Mg3InN3 (P63/mmc) by DFT (r2SCAN) -> volume 12.5 Å³ per atom
Au4MoO4 (P2/c, monoclinic) by DFT (r2SCAN) -> volume 14.7 Å³ per atom
Si2B11P (Cm) by DFT (r2SCAN) -> volume 9.6 Å³ per atom
Ba3CS (C2/m, monoclinic) by DFT (r2SCAN) -> volume 37.6 Å³ per atom
orthorhombic S2Si by vdW-DF-cx -> volume 24.3 Å³ per atom [observed: volume 24.96 Å³/atom (diffraction)]
Cu5InTe4 (P1, triclinic) by DFT (r2SCAN) -> volume 23.7 Å³ per atom
InRhRuSb4 (P2_1/c, monoclinic) by DFT (r2SCAN) -> volume 23.7 Å³ per atom
Li4HgS3 (Cc) by HSEsol -> volume 19.0 Å³ per atom
Hf3N5Y (P6_3/mmc, hexagonal) by DFT (r2SCAN) -> volume 13.3 Å³ per atom
Hf2Mn3Mo (P6_3/mmc, hexagonal) by DFT (r2SCAN) -> volume 16.1 Å³ per atom
ZrFe2Si2 (I4/mmm) by DFT (r2SCAN) -> volume 14.3 Å³ per atom
Rh2SbTe6 (P-31m, trigonal) by DFT (r2SCAN) -> volume 27.3 Å³ per atom
OSZn2 (P2_1, monoclinic) by r2SCAN+rVV10 -> volume 15.7 Å³ per atom
Nd4OSb2 (I4/mmm, tetragonal) by DFT (r2SCAN) -> volume 27.2 Å³ per atom
Ca2O7Sb2 (Fd-3m, cubic) by DFT (r2SCAN) -> volume 12.6 Å³ per atom [observed: volume 12.27 Å³/atom (diffraction)]
AsCo8O28P7 (P1, triclinic) by r2SCAN+U -> volume 11.2 Å³ per atom
Cu5S4Se (R-3m, rhombohedral) by r2SCAN+rVV10 -> volume 17.4 Å³ per atom
Al2C (R-3m, rhombohedral), NM calculation by DFT (r2SCAN) -> volume 13.2 Å³ per atom
CuGaGeP3 (P222_1, orthorhombic), NM calculation by r2SCAN+rVV10 -> volume 18.9 Å³ per atom
RuTeS (P21) by r2SCAN+rVV10 -> volume 18.6 Å³ per atom
As2GePd (Cc, monoclinic) by r2SCAN+rVV10 -> volume 19.1 Å³ per atom
Au2HfO5 (P1) by DFT (r2SCAN) -> volume 12.6 Å³ per atom
Fe4MnNb2Zr (R3m, rhombohedral) by DFT (r2SCAN) -> volume 14.6 Å³ per atom
CrRuAl3 (Cmmm) by DFT (r2SCAN) -> volume 14.1 Å³ per atom